Computed values

Experimentally, CuC4N2H4Cl2 (C2/m) at ambient pressure has a volume of 11.75 Å³/atom (295 K, diffraction). At the HSE06+D3(BJ) level, monoclinic CuC4N2H4Cl2 (C2/m) (under 6 GPa pressure) shows a cell volume per atom of 9.7 Å^3/atom. At the SevenNet-l3i5 (machine-learned potential) level, RbCsZn2As2 (P-3m1) shows a cell volume per atom of 31.0 Å^3/atom. According to PET-OMat-S (machine-learned potential), Mg4HgSSe4 (R3m) has a cell volume per atom of 26.9 Å^3/atom. According to LDA, trigonal CaSn2 (P-3m1) has a cell volume per atom of 28.4 Å^3/atom.